Calculated properties

orthorhombic tridymite (SiO₂) [No. 20], +1.5% biaxial strain parallel to (001), zero out-of-plane strain by PBEsol => energy relative to the unstrained cell 0.818 meV/atom, mean in-plane stress, positive in tension 0.858 GPa
In₂AlNSb₂ [No. 12] by PET-MAD-S 1.6 (machine-learned potential) => lowest optical phonon at the zone centre (negative if imaginary) 15.27 cm⁻¹
PdNb₂S₆, two-dimensional crystal, under an in-plane biaxial strain of +1.2% by PBE => density of states within about 0.2 eV of the Fermi level 0.158 states/eV per atom, energy relative to the unstrained cell 2.651 meV/atom, mean in-plane stress, positive in tension 1.204 N/m
ordered TiS₁.₅Se₀.₅, two-dimensional crystal by PBEsol => mean distance to the nearest neighbour 2.407 Å, height between the outermost atoms 3.143 Å, lattice constant a 3.322 Å, lattice constant b 5.756 Å, mean distance from the Ti site to its 10 nearest neighbours 2.799 Å
RbBa2PCl2 [P-6m2] by PBE (remark: without LO-TO splitting) => highest zone-center phonon 241 cm-1
KCrAs₂S₇ [No. 5], biaxial ε∥ = +0.8%, (001) plane by PBEsol => longest distance from S to its first shell of neighbours 2.391 Å, strain normal to the (001) plane -0.502 %
ordered SnS₀.₇₅Se₁.₂₅ [No. 8], Cm chemical order, 33% hetero-pairs by HSEsol (remark: doubtful: it includes the strain energy of another functional's geometry) => energy relative to the Cm order with 46% unlike pairs 2.428 meV/atom
MnN₂O₆ [No. 205], uniaxial strain ε = -2% along [111] by PBEsol => magnetic moment 0.6 μB/atom
Ca₂LaRuO₆ [No. 148] by MACE-MPA-0 (machine-learned potential) (remark: not the ground state) => shear modulus (Hill average) 49.33 GPa, Young's modulus (Hill average) 129.8 GPa, elastic constant C11 210.3 GPa, elastic constant C12 97.48 GPa, elastic constant C13 73.24 GPa, elastic constant C33 164.3 GPa
VAl₅ [No. 167], biaxial ε∥ = +1%, (0001) plane by PBE => density of states within about 0.4 eV of the Fermi level 0.382 states/eV per atom, energy relative to the unstrained cell 1.887 meV/atom, mean in-plane stress, positive in tension 1.908 GPa
ZrSe₂ [No. 225] by PBEsol => formation energy -1.1 eV/atom
CdZnS2 [P3m1] by PBE => calculated smallest direct gap 1.392 eV
GaScAl₂O₆ [No. 146], +1.6% biaxial strain parallel to (11-20), zero out-of-plane strain by PBE => mean distance to the nearest neighbour 1.942 Å, shortest distance from O to its first shell of neighbours 1.902 Å, longest distance from O to its first shell of neighbours 2.225 Å
BaSrTi2O6 [P4mm] by PBEsol => formation energy -3.3 eV/atom
wurtzite GaSb [No. 186], uniaxial strain ε = +1.2% along [11-20] by r2SCAN (remark: without LO-TO splitting) => highest zone-center phonon 224 cm-1 [measured: unstrained GaSb (zinc blende, F-43m): highest zone-centre phonon 225.6 cm⁻¹ (Raman scattering)]
HfZrSi₂O₈ [No. 12] by PBE+D3(BJ) => lattice constant a 14.34 Å, lattice constant b 3.050 Å, lattice constant c 6.891 Å, density 5.006 g/cm³, mean distance to the nearest neighbour 1.788 Å, β of the conventional cell 92.75 °